First-principles data

TM gives MnW3Fe2B4 (Amm2) (remark: doubtful: it includes the strain energy of another functional's geometry) an enthalpy of formation of -0.5 eV atom⁻¹.
PBEsol predicts that In2TlRbI2Cl2 (P2/m, no. 10) has an enthalpy of formation of -0.9 eV atom⁻¹.
r2SCAN predicts that Cu2BaSb2Se6 (P-1, no. 2) has an enthalpy of formation of -0.5 eV atom⁻¹.
HSE06 gives CrSc2F8 (C2/m, no. 12) an enthalpy of formation of -3.8 eV atom⁻¹.
revTPSS predicts that AlNaSe2 (I-42d, no. 122) (remark: doubtful: it includes the strain energy of another functional's geometry) has an enthalpy of formation of -1.1 eV atom⁻¹.
PBEsol gives OsCr3S4 (P-1, no. 2) an enthalpy of formation of -0.5 eV atom⁻¹.
HSE06 predicts that In8Au2Ir2Ca3Sr (Cm, no. 8) has an enthalpy of formation of -0.5 eV atom⁻¹.
LDA predicts that BiRhBaO6 (P312, no. 149) (remark: doubtful: it includes the strain energy of another functional's geometry) has an enthalpy of formation of -1.6 eV atom⁻¹.
LDA gives Y2RhAl8 (P4/mmm) an enthalpy of formation of -0.6 eV atom⁻¹.
SevenNet-0 (machine-learned potential) predicts that Y2OS2 (P21/c, no. 14) has an enthalpy of formation of -2.6 eV atom⁻¹.
r2SCAN-L gives Ni6MgAs2P2 (Amm2, no. 38) (remark: doubtful: it includes the strain energy of another functional's geometry) an enthalpy of formation of -0.4 eV atom⁻¹.
PBEsol predicts that CsLi3Ta4S12 (Im-3) has an enthalpy of formation of -1.0 eV atom⁻¹.
HSE06 gives ZnMgTe2 (Pna21, no. 33) an enthalpy of formation of -0.8 eV atom⁻¹.
LDA gives Ta2WMoS8 (P-6m2) (remark: doubtful: it includes the strain energy of another functional's geometry) an enthalpy of formation of -1.1 eV atom⁻¹.
r2SCAN+SOC predicts that Rh3Nb (Pm-3m, no. 221) has an enthalpy of formation of -0.6 eV atom⁻¹.
HSE06+D3(BJ) predicts that Pt2Ti2S3Se5 (Pm, no. 6) (remark: doubtful: it includes the strain energy of another functional's geometry) has an enthalpy of formation of -0.9 eV atom⁻¹.
r2SCAN predicts that PtNi3Si4 (P21/m) has an enthalpy of formation of -0.5 eV atom⁻¹.
PET-OMat-S (machine-learned potential) gives Al3NiRu4Ge2 (C2/m, no. 12) an enthalpy of formation of -0.5 eV atom⁻¹.
SevenNet-0+D3(BJ) (machine-learned potential) predicts that a 2D sheet of Bi4Sb2SeTe8 (Cm, no. 8) (1 layer) has an enthalpy of formation of -0.1 eV atom⁻¹.
PBEsol gives Al2InAsSb2 (Imm2, no. 44) an enthalpy of formation of -0.2 eV atom⁻¹.
LDA gives magnesium metatitanate (P-1, no. 2) (remark: doubtful: it includes the strain energy of another functional's geometry) an enthalpy of formation of -3.1 eV atom⁻¹. As measured, MgTiO3 (R-3) has a formation enthalpy of -1570 kJ/mol (298 K, Kubaschewski's thermochemical tables).
r2SCAN predicts that Cu2SrBaGe6 (Amm2, no. 38) has an enthalpy of formation of -0.4 eV atom⁻¹.
PBEsol predicts that C11b PdTi2 has an enthalpy of formation of -0.5 eV atom⁻¹.
WC gives Pt4Cu3Al3 (P3m1) (remark: doubtful: it includes the strain energy of another functional's geometry) an enthalpy of formation of -0.5 eV atom⁻¹.
PET-OMat-S (machine-learned potential) predicts that FeSeS (P21/c) has an enthalpy of formation of -0.4 eV atom⁻¹.
r2SCAN-L predicts that CuMg2Ca2 (R-3m, no. 166) (remark: doubtful: it includes the strain energy of another functional's geometry) has an enthalpy of formation of -0.1 eV atom⁻¹.
r2SCAN gives InAu4Ca5 (P4/mmm, no. 123) an enthalpy of formation of -0.8 eV atom⁻¹.
LDA+SOC predicts that dihafnium nitride (Pnnm, no. 58) (remark: doubtful: it includes the strain energy of another functional's geometry) has an enthalpy of formation of -1.5 eV atom⁻¹.
PET-MAD-S 1.6 (machine-learned potential) predicts that LuFrS2 (R-3m, no. 166) has an enthalpy of formation of -2.0 eV atom⁻¹.
PBEsol gives Pd2Pu (Fd-3m, no. 227) an enthalpy of formation of -0.7 eV atom⁻¹.
PBEsol predicts that NbHfN2 (Pbcm, no. 57) has an enthalpy of formation of -1.6 eV atom⁻¹.
PBEsol predicts that Sn6CuAu3Ni2 (P-31m, no. 162) has an enthalpy of formation of -0.2 eV atom⁻¹.